First-principles data

* γ-indium(II) selenide: MACE-MPA-0+D3(BJ) (machine-learned potential) V/N 30.2 Å3/atom
* C3Si5 (P-43m, no. 215): SCAN V/N 12.5 Å3/atom
* zinc-blende CdTe (F-43m): PET-OMat-S+D3(BJ) (machine-learned potential) V/N 34.7 Å3/atom; vs experiment: volume = 34.01 Å³/atom (diffraction)
* AlAs6Ga5 (P31m, no. 157): PET-MAD-S 1.6 (machine-learned potential) V/N 22.9 Å3/atom
* AlGa3Sb4 (P-43m, no. 215): PBE+D4 V/N 28.9 Å3/atom
* HfSiO4 (hafnium(IV) silicate) (Fmmm, no. 69): SevenNet-0 (machine-learned potential) V/N 24.0 Å3/atom; vs experiment: HfSiO4 (I41/amd): volume = 10.73 Å³/atom (diffraction)
* Al3As6GaIn2 (Cm, no. 8): DFT (PBEsol) V/N 24.5 Å3/atom
* BaO4RuSr (I4mm, no. 107): DFT (PBEsol) V/N 14.1 Å3/atom
* FPPb2 (R-3m, no. 166): DFT (PBE) V/N 23.5 Å3/atom
* ScTl9Y2 (P-3m1, no. 164): MACE-MPA-0 (machine-learned potential) V/N 26.8 Å3/atom
* WO3 (P4/nmm): DFT (PBEsol) V/N 14.0 Å3/atom; vs experiment: volume = 13.83 Å³/atom (diffraction)
* Mg2O8SiSnZn2 (Imm2, no. 44): vdW-DF-cx V/N 10.8 Å3/atom
* Al2Nb3Ru6Ti (P-3m1, no. 164): PET-OMat-S (machine-learned potential) V/N 15.1 Å3/atom
* C2MoSi (P63mc, no. 186): PET-MAD-S 1.6 (machine-learned potential) V/N 11.5 Å3/atom
* AsIn2N (P3m1, no. 156): DFT (PBEsol) V/N 21.3 Å3/atom
* SiGeO4 (P21): PET-OMAD-S (machine-learned potential) V/N 15.7 Å3/atom